With SevenNet-l3i5 (machine-learned potential), we obtain for trigonal titanium niobium nitride Ti2NbN3 (space group P-3m1) a min. optical phonon freq. at Γ (imag. as negative) of 128.7 cm-1.
Experimentally, Ge (Fd-3m) has a volume of 22.64 Å³/atom (298 K, diffraction). With PBEsol, we obtain for diamond-cubic Ge (space group Fd-3m) a volume of 23.4 Å3/atom.